Simulation summary

| Crystal | Symmetry | Case | Method | Remark | Result | lab value |
|---|---|---|---|---|---|---|
| NdTe3 (neodymium tritelluride) | Cmcm | - | HSE06+D3(BJ) | - | largest local magnetic moment (spin contribution) 2.863 μB | - |
| CoAgAl | I4mm | (110) surface, 8.2 Å film | DFT-PBEsol | - | N(E) within ~0.2 eV of EF 0.817 states/eV per atom | - |
| YSc2Sb3(100) surface | I4/mmm | 6.3 Å film | DFT-PBEsol | - | vacuum work function 4.14 eV | - |
| Sr2CN2F2 | P-3m1 | (11-20) surface, 4.0 Å film | DFT (LDA) | doubtful: it includes the strain energy of another functional's geometry | specific surface energy 0.55 J/m^2 | - |
| K2MgSnTe4(100) surface | I-42m | 8.6 Å film | DFT-PBEsol | - | EA 4.08 eV | - |
| Mg5In6Al(001) surface | Immm | 20.4 Å film | r2SCAN+rVV10 | - | calculated band gap Eg 0.00 eV | - |
| Ge6SSe4Te | P3m1 | point defect Se_Ge^0 (site 6 of 6), 48-atom cell | PBE0 | - | calculated largest eigenvalue gap in the neighborhood of the Fermi level 0.744 eV; calculated energy gap between occupied and unoccupied states 0.744 eV; cell spin magnetic moment 2 μB; largest local magnetic moment (spin contribution) 0.929 μB | - |
| La2AlSi(010) surface | Amm2 | 11.2 Å film | r2SCAN+SOC | - | N(E) within ~0.2 eV of EF 0.984 states/eV per atom | - |
| beta-vanadium pentoxide | - | point defect Pb_V (4-fold site), 1 in 8 | rVV10 | doubtful | calculated largest eigenvalue gap in the neighborhood of the Fermi level 0.892 eV | undoped V2O5 (Pmmn): optical gap = 2.31 eV (powder, diffuse reflectance) |
| Mn3Ni(10-10) surface | P63/mmc | 8.5 Å film | DFT-PBEsol | - | N(E) within ~0.2 eV of EF 0.956 states/eV per atom | - |
| Y6IrRhO14 | C2 | - | DFT-PBEsol | - | ΔEf -2.78 eV per atom | - |
| IrPt8(001) surface | I4/mmm | 7.8 Å film | r2SCAN+SOC | doubtful: it includes the strain energy of another functional's geometry | specific surface energy 2.09 J/m^2 | - |